AM05 gives a sheet of NbSe2 a density of electronic states g(E) within roughly 0.2 eV on either side of the Fermi level of 0.899 states/eV per atom.

GGA-PBEsol predicts that HfTiO$_{4}$ (hafnium titanate) (space group P2/c, #13) has a theoretical smallest valence-to-conduction band gap at the same k-point of 2.893 eV.

SevenNet-0 (machine-learned potential) predicts that In$_{3}$GaN$_{4}$ (space group Cc, #9) has an energy measured from that of the Cm ordering with an unlike-pair fraction of 42% of -5.454 meV/atom.

SevenNet-0 (machine-learned potential) predicts that Au5HgSbO6 (space group P-31c) has an atomic volume of 15 A^3/atom.

When LaTaO4 (Cmc21) is measured, the volume is 13.61 Å³/atom (diffraction). MACE-MPA-0+D3(BJ) (machine-learned potential) predicts that LaTaO4 (space group P-4m2) has an atomic volume of 12 A^3/atom.

When Mg2Ni (P6222) at ambient pressure is measured, the volume is 17.25 Å³/atom (diffraction). GGA-PBE predicts that hexagonal Mg$_{2}$Ni (P = 20 GPa) has an atomic volume of 14 A^3/atom.

r²SCAN gives cubic lithium bismuthide (space group Fm$\bar{3}$m, #225) a lowest ω$_{opt}$(Γ) (< 0 if imaginary) of 154.0 1/cm.

DFT-LDA gives ScGa$_{2}$AlN$_{4}$ (space group Pm, #6) a theoretical smallest valence-to-conduction band gap at the same k-point of 2.979 eV.

GGA-PBE gives a two-dimensional (2D) nanosheet of Hg$_{2}$CrO$_{4}$ an ionisation energy of 7.6 eV.

GFN1-xTB (tight binding) predicts that Al$_{4}$PAs$_{2}$Sb (space group Pmm2, #25) has a lowest ω$_{opt}$(Γ) (< 0 if imaginary) of -30.14 1/cm.

Experimentally, TiCu (P4/mmm) at ambient pressure has a volume of 14.08 Å³/atom (diffraction). MACE-MPA-0 (machine-learned potential) gives TiCu (space group P$\bar{6}$m2, #187) (P = 3 GPa) an atomic volume of 14 A^3/atom.

GGA-PBEsol predicts that CdHgSe$_{2}$ (space group R3m, #160) has a Hill shear modulus of 14.59 GPa, a Hill-averaged Young's modulus of 40.01 GPa, a relative energy vs. the Pmn21 polymorph of -1.06 meV/atom, a VRH Poisson's ratio of 0.371, an aggregate compressional wave velocity V$_{P}$ of 3.228 km s⁻¹ and a speed of sound (shear waves, polycrystal) of 1.460 km s⁻¹.